Crystal & Symmetry & Case & Method & Result & measured \\
\hline
potassium pyrovanadate & P1 & - & DFT (r2SCAN) & ρ 2.72 g cm⁻³; E_coh per atom 4.98 eV atom⁻¹ & - \\
chromium monoboride & Pnma & - & DFT (PBE) & formation energy -0.50 eV atom⁻¹ & CrB (orthorhombic, Cmcm): formation enthalpy -75.4 kJ/mol \\
Mn3BiSb2 & R-3m & - & DFT (r2SCAN) & magnetic moment per atom 1.97 μ_B/atom & - \\
strontium fluoroiodide & Pnma & - & HSEsol & calculated minimum direct band gap 5.16 eV; calculated energy gap including spin-orbit interaction 5.03 eV; ρ 4.74 g cm⁻³; E_compound − E_competing phases 44 meV per atom & - \\
Ca3Si2P4 & P21/c & - & DFT (r2SCAN) & compression modulus 62 GPa & - \\
CsLuS2 & P63/mmc & - & hybrid DFT (HSE06) & calculated band-gap energy 3.13 eV & - \\
HfBeGa & P63/mmc & - & DFT (r2SCAN) & shear modulus of elasticity 101.3 GPa; Young's modulus (Y) 243 GPa & - \\
fluorite-type cobalt(II) fluoride & - & - & r²SCAN+rVV10 & max. atomic moment 2.66 μ_B; magnetic polarization J 0.00 T; energy change from FM to the most stable non-FM ordering -16 meV per magnetic atom & CoF2 (P42/mnm): ordered moment 2.57 μB (for Co, at a low temperature) \\
Mn3GeN & I4/mcm & - & DFT (r2SCAN) & calculated band-gap energy 0.00 eV & - \\
LuOsBe & P63/mmc & - & DFT (r2SCAN) & magnetic moment per atom 0.00 μ_B/atom & - \\
LiNiB & Fddd & - & DFT (PBE) & ρ 4.38 g cm⁻³; E_compound − E_competing phases 49 meV per atom; E_coh per atom 4.43 eV atom⁻¹; DOS at the Fermi level 0.29 per eV per atom & - \\
KMnBr3 & Pnma & - & r²SCAN+U+rVV10 & largest altermagnetic band splitting 0.09 eV; average altermagnetic spin splitting 0.009 eV; energy of the lowest non-altermagnetic order relative to the lowest altermagnetic order 3.5 meV per magnetic atom & - \\
RbTlSeO3 & P-3m1 & - & hybrid DFT (HSE06) & calculated minimum direct band gap 3.81 eV & - \\
Ca2ScTaO6 & P21/c & - & DFT (r2SCAN) & shear modulus of elasticity 98 GPa; Young's modulus (Y) 247 GPa & - \\
Ni3Fe2O6 & C2/m & - & DFT (r2SCAN) & magnetic moment per atom 0.36 μ_B/atom & - \\
Ta2W6HgBi & P4/nmm & - & r²SCAN+rVV10 & magnetic moment per atom 0.00 μ_B/atom & - \\
CdPbPo2 & P212121 & - & r²SCAN+rVV10 & shear modulus of elasticity 13.7 GPa; Young's modulus (Y) 35.2 GPa & - \\
CsCu2I3 & Cmcm & - & HSEsol & cell volume per atom 35.2 Å³ per atom & volume 35.30 Å³/atom (diffraction) \\
LaCuSe2 & P21/c & - & r²SCAN+rVV10 & ρ 6.52 g cm⁻³; E_compound − E_competing phases -13 meV per atom; E_coh per atom 4.99 eV atom⁻¹ & density 6.65 g/cm³ (monoclinic, X-ray) \\
Ta2CSe2 & P-3m1 & - & r²SCAN+rVV10 & ρ 10.22 g cm⁻³; E_compound − E_competing phases -68 meV per atom; E_coh per atom 6.88 eV atom⁻¹; DOS at the Fermi level 0.16 per eV per atom & - \\
lanthanum fluoride & Fm-3m & - & DFT (PBE) & cell volume per atom 12.6 Å³ per atom & LaF3 (P-3c1): volume 13.74 Å³/atom (diffraction) \\
AuI2Cl & Cm & - & r²SCAN+rVV10 & magnetic moment per atom 0.00 μ_B/atom & - \\
Pd2SeS3 & Cc & - & r²SCAN+rVV10 & calculated difference between the minimum direct gap and the fundamental band gap of the freestanding monolayer 0.39 eV; ionisation energy of a free-standing layer 5.70 eV; vacuum-level shift from one side of a freestanding layer to the other 0.22 eV; calculated bulk-to-monolayer band-gap widening 0.46 eV; net sheet magnetisation of a free-standing layer 0 μB per nm² & - \\
Li5NS & P4/mmm & start: r²SCAN & G0W0@r²SCAN & minimum direct G0W0 band gap (r2SCAN starting point) 4.28 eV; G₀W₀/r²SCAN gap difference E_g(direct) − E_g(fundamental) 1.11 eV & - \\